Calculated properties

[r2SCAN] USbBi [P4/nmm], Cd_Bi, 1/8 substitution (remark: doubtful: the cells may be in different spin or electronic states, so their differences needn't come from the stated change): electronic density of states near the Fermi level (within about 0.4 eV) = 0.749 states/eV per atom, net spin magnetisation per cell = 0.034 Bohr magnetons, largest on-site spin moment = 2.364 Bohr magnetons
[PET-MAD-S 1.6 (machine-learned potential)] dititanium carbide [I41/amd], Li_Ti, 1/16 substitution: substitutional energy = 2.44 eV
[PBEsol+D3(BJ)] ceria (CeO2) [Fm-3m], (111) surface, 6.2 Å film: ionisation energy = 6.27 eV; vs observed: CeO2 (Fm-3m): ionisation energy 7.55 eV (film, (111) face, photoelectron spectroscopy)
[HSE06] GdSr2O4 [Pbam]: magnetic moment per atom = 0.86 μB/atom
[LAK] YInGeS4 [P21], Br substituting for S (site 1 of 4), 1 in 16: net spin magnetisation per cell = 1 Bohr magnetons, largest on-site spin moment = 0.286 Bohr magnetons
[HSE06+D3(BJ)] Ti2WMoSe8 [Imm2], Cl substituting for Se (site 3 of 4), 1 in 16: electronic density of states near the Fermi level (within about 0.4 eV) = 0.249 states/eV per atom
[PBEsol] Rb2Cu2HfTe4 [C222], Sb substituting for Te, 1 in 16: substitutional energy = 1.59 eV
[MACE-MPA-0 (machine-learned potential)] La8Sb5S3 [R-3m]: cell volume per atom = 31.4 Å3/atom
[HSE03] TiNiGe2 [P4/nmm], (100) surface, 3.7 Å film: E_vac − E_F = 4.60 eV
[PBEsol+D3] InSbSeTe2, neutral Te vacancy (next to 3 In) in a sheet, 35-atom cell, from the pure elements (remark: doubtful: it includes the strain energy of another functional's geometry): defect formation energy = 1.25 eV
[PBEsol] MgCd2Te3 [P21], neutral Cd vacancy (site 1 of 2), 24-atom cell, from the pure elements (remark: doubtful): defect formation energy = 2.76 eV
[r²SCAN-L] Zr5BSn3 [P63/mcm], neutral Va_Zr (17-fold site), relative to the pure elements, supercell of 36 atoms (remark: doubtful: it includes the strain energy of another functional's geometry): defect formation energy = 4.20 eV
[HSE06] SnGe(0 0 1) slab [P21], hydrogen-terminated film, 15.1 Å thick: theoretical min. direct gap = 1.197 eV, surface energy referenced to the bulk and molecular H2 = 0.654 J m-2
[PBEsol] Zn3NiZr4(1 1 0) slab [P4/mmm], 9.2 Å thick: surface energy γ = 1.81 J m-2
[PBEsol] ZnY6Te3S2 [C2/m], I_Te (site 1 of 2), 1/9 substitution: electronic density of states near the Fermi level (within about 0.4 eV) = 0.460 states/eV per atom
[AM05] AuMn2Zr3 [P4/mmm]: electronic density of states near the Fermi level (within about 0.4 eV) = 0.937 states/eV per atom
[r2SCAN] In2Rh(1 0 1) slab [I4/mcm], 10.7 Å thick (remark: doubtful: it includes the strain energy of another functional's geometry): surface energy γ = 0.86 J m-2
[PBEsol] AlAuSc [P-62c], Pd_Au (next to 6 Al and 3 Sc), 1/12 substitution (remark: doubtful: the k-mesh, or the interpolation on it, may be too coarse): unit cell dimension a = 7.282 Å, lattice parameter c = 7.025 Å, average bond length at the dopant site (9 nearest neighbors) = 2.675 Å, change in cell volume per atom = -1.032 %
[HSE06] PbAgSm [P63mc] (remark: doubtful): electronic density of states near the Fermi level (within about 0.2 eV) = 1.373 states/eV per atom
[LDA] Au5Hf3(1 1 0) slab [P4/mmm], 4.9 Å thick: E_vac − E_F = 4.25 eV
[PBEsol] NbTa2C3(0 0 1) slab [Cmcm], 6.7 Å thick: surface energy γ = 1.80 J m-2
[HSE06] Au2V3 [I4/mmm] (remark: doubtful: it includes the strain energy of another functional's geometry): ΔH_f = -0.08 eV/atom
[HSE06] CsKZn2As2 [P-3m1]: theoretical min. direct gap = 1.040 eV, directional harmonic mean hole mass ⟨1/m_h*⟩⁻¹ = 0.157 m0
[HSE06] RhSrKH6 [F-43m], Ir_Rh, 1/8 substitution (remark: doubtful: it includes the strain energy of another functional's geometry): substitutional energy = -0.40 eV